DFT results

At the r2SCAN meta-GGA level, the (100) surface of Nb2V2CN3 (Imm2) (7.2 Å film) shows a surface energy of 3.01 J/m².
According to DFT (PBE), Cd2Hg2SeTe3 (11-20) (R3m) (thickness t = 6.9 Å) has a surface energy of 0.17 J/m².
At the PBE+D3(BJ) level, a sheet of ReVS3Te (Pmn21) (2L) (remark: doubtful) shows an ionization energy of 3.78 eV.
Measurements on TiGe2 (Fddd) find a volume of 15.97 Å³/atom (diffraction). According to DFT (PBEsol), TiSi2-type TiGe2 has an average volume per atom of 15.5 A^3/atom.
According to DFT (PBE), PbTe (110) (Fm-3m) (thickness t = 18.1 Å) (remark: doubtful: it includes the strain energy of another functional's geometry) has a surface energy of 0.26 J/m².
At the rev-vdW-DF2 level, Fe substituting for Mo in TaMoTe4 (P-6m2) (1 in 4) (remark: doubtful: the average over energy may be far from the value at the Fermi level itself, and can even change the other way) shows a DOS within ~0.4 eV of EF of 0.580 states/eV per atom.
According to DFT (PBE), Sc2GaAlN4 (11-20) (P3m1) (thickness t = 8.3 Å) has an ionization energy of 4.17 eV.
According to DFT (PBEsol), MoFePt2 (110) (P4/mmm) (thickness t = 3.8 Å) has a work function Φ of 4.96 eV.
At the DFT (PBE) level, a Ga_{i}^{0} center in Ga3AsSb2 (P3m1) (24-atom supercell, referenced to the pure elements) shows an E_form of 1.50 eV.
According to r2SCAN meta-GGA, a V_{Pd}^{0} center in PdNiSi2 (P21/m) (32-atom supercell, referenced to the pure elements) (remark: doubtful: it includes the strain energy of another functional's geometry) has an E_form of 2.49 eV.
According to SevenNet-l3i5 (machine-learned potential), TaVN2 (100) (Imm2) (thickness t = 8.5 Å) has a surface energy of 2.52 J/m².
According to PBE+D3, In2AlGaS6 (R3) has a hole effective mass (harmonic mean over directions) of 0.667 mₑ and an InGaS3–InAlS3 mixing energy (R32 endmembers as reference) of -0.896 meV per atom.
According to DFT (PBE), an Al_{V}^{0} center (5-fold site) in AlVC2 (P3m1) (32-atom supercell, referenced to the pure elements) has an E_form of 0.93 eV.
According to DFT (PBE), In4Al2As5N (Cm) has a density of 5.048 g/cc, a mean nearest-neighbour distance of 2.395 Å, a lattice parameter a of 21.49 Å, a cell length b of 4.148 Å, a c-axis lattice parameter of 6.654 Å and a cell angle beta (conventional cell) of 90.36 °.
According to HSE06@PBE, Ga2AlP2As (11-20) (P3m1) (thickness t = 5.9 Å) has a calculated smallest direct gap of 1.173 eV.
According to DFT (PBEsol), GaAlP2 (010) (Pmc21) (thickness t = 13.3 Å) has an electron affinity of 3.91 eV.
At the SevenNet-0 (machine-learned potential) level, Cs3Sn2PbI9 (P-3m1) (remark: doubtful: the cell and its end members may not have kept one structure) shows a CsSnI3–CsPbI3 mixing energy (Pm-3m endmembers as reference) of 0.917 meV per atom.
According to DFT-LDA, the (001) surface of Ge (P43212) (3.6 Å film, hydrogen-capped) (remark: doubtful: the cells may differ in a second way, such as a distortion that only some of them made, so their differences needn't come from the stated change) has an ionization energy of 5.42 eV.
At the DFT (PBE) level, the (11-20) surface of CoAg (P-6m2) (8.0 Å film) shows a work function Φ of 3.96 eV.
At the r2SCAN meta-GGA level, a Sn_{Pt}^{0} center in LiCdPtSn (F-43m) (32-atom supercell) shows an average outward displacement of the defect's nearest neighbors of 0.149 Å and a maximum atomic displacement in the host lattice of 0.279 Å.
At the rev-vdW-DF2 level, a sheet of CrPS4 (C2/m) (2L) shows an electron affinity of 5.25 eV.
At the WC level, delta-Al3Ni2 (0001) (thickness t = 9.8 Å) shows a calculated energy band gap of 0.00 eV.
At the DFT (PBEsol) level, a Mo_{W} center in TiWAl6 (P4/mmm) (1-in-4 replacement) shows a substitution energy E_sub of -0.64 eV.
At the PBEsol+D3(BJ) level, Cu2InAl3 (110) (Fmm2) (thickness t = 6.5 Å) (remark: doubtful) shows a DOS within ~0.2 eV of EF of 0.296 states/eV per atom.
At the GLLB-SC level, a sheet of Ga2TeS shows a hole effective mass (harmonic mean over directions) of 0.192 mₑ.
At the DFT (PBE) level, a sheet of BiSbS3 shows a lattice parameter a of 3.986 Å, a cell length b of 6.914 Å, a mean nearest-neighbour distance of 2.729 Å, a distance between the outermost atomic planes of 6.600 Å and an average distance d_avg from S to the 3 nearest atoms of 2.793 Å.
At the DFT (PBEsol) level, a B_{C} center (site 2 of 6) in SnSi5C6 (P3m1) (1-in-24 replacement) (remark: doubtful) shows a total magnetic moment per cell of 0.247 μB and a highest spin magnetic moment among all atomic sites of 0.033 μB.
At the PET-OMat-S (machine-learned potential) level, Pb4SSe2Te (Pmmm) shows an average volume per atom of 30.6 A^3/atom.
At the PBE0@PBE level, SrMgF4 (010) (Cmc21) (thickness t = 7.4 Å) shows an ionization energy of 10.29 eV.
Experiment gives TiO2 (rutile, P42/mnm) an electron affinity of 4 eV (single crystal, derived from Au barrier height, assuming effective mass 9 m0, Au Schottky barrier). At the HSE06 hybrid DFT level, rutile TiO2 (101) (thickness t = 5.0 Å) shows an electron affinity of 4.00 eV.
At the r2SCAN+D3(BJ) level, the (11-20) surface of LiGaSe2 (R3m) (4.1 Å film) shows an electron affinity of 3.54 eV.
At the PET-OMat-S (machine-learned potential) level, a V_{Al}^{0} center (site 1 of 2) in InGaAlN3 (P3m1) (36-atom supercell, referenced to the pure elements) shows an E_form of 8.17 eV.